{"compound": "orthorhombic Zn4Si2O7(OH)2·H2O", "space_group": "No. 44", "method": "r2SCAN+rVV10", "ρ [g/cm³]": 3.52, "energy relative to competing phases [meV/atom]": 17, "cohesive energy of the solid [eV atom⁻¹]": 4.62, "lab value": "density = 3.5 g/cm³ (hemimorphite, specific gravity of mineral)"}
{"compound": "tetragonal Zr-Cd-Al compound Zr2CdAl", "space_group": "No. 123", "system": "(111) surface", "method": "r²SCAN", "E_surf [J m⁻²]": 1.57}
{"compound": "ZrNbPd6", "space_group": "P4/mmm", "system": "interstitial B", "method": "r²SCAN", "binding energy of a single interstitial B atom [eV]": -0.97, "lattice volume expansion due to a single boron interstitial [Å³]": 9.8, "total magnetic moment of the cell with one extra B atom relative to the pristine cell [μ_B]": -4.47}
{"compound": "perovskite holmium chromite", "method": "r2SCANh", "remark": "4f levels left out", "calculated E_g (direct) [eV]": 3.97, "calculated E_g (with SOC) [eV]": 3.89, "lab value": "band gap = 3.29 eV (powder, UV-Vis diffuse reflectance), band gap = 3.26 eV (orthorhombic GdFeO3-type perovskite, powder, 300 K, UV-Vis-NIR absorption)"}